First-principles data

WC gives SnMoTe4 [P2/m] (remark: doubtful: it includes the strain energy of another functional's geometry) a ΔE_f of -0.1 eV atom⁻¹.
Experimentally, ZnO (P63mc) has a band gap of 3.2 eV (300 K). LDA predicts that zinc monoxide [P42/mnm] has a calculated VBM–CBM gap of 1.0 eV.
GGA-PBE predicts that TaFeLaKO6 [F-43m] has a maximum atom-resolved spin moment of 4.137 μ_B.
LDA gives ZrGe2SiO8 [Immm] a mean atomic volume of 10 Å3/atom.
In experiments on unstrained BP (F-43m), the band gap is 2.1 eV. GFN1-xTB (tight binding) gives zinc-blende boron monophosphide [F-43m] (uniaxial strain ε = +3% along [111]) a calculated VBM–CBM gap of 2.0 eV.
rev-vdW-DF2 predicts that CdPbSe2 [Cm] has a ΔE_f of -0.4 eV atom⁻¹.
In experiments on HfSe2 (P-3m1), the smallest direct gap is 2.02 eV (1T, reflectivity). PBE+D3(BJ) predicts that 1T-hafnium(IV) selenide [P-3m1] has a calculated lowest direct bandgap of 1.380 eV.
HSE06@PBE predicts that NbTaAg2O6 [R3] has a calculated VBM–CBM gap of 4.0 eV.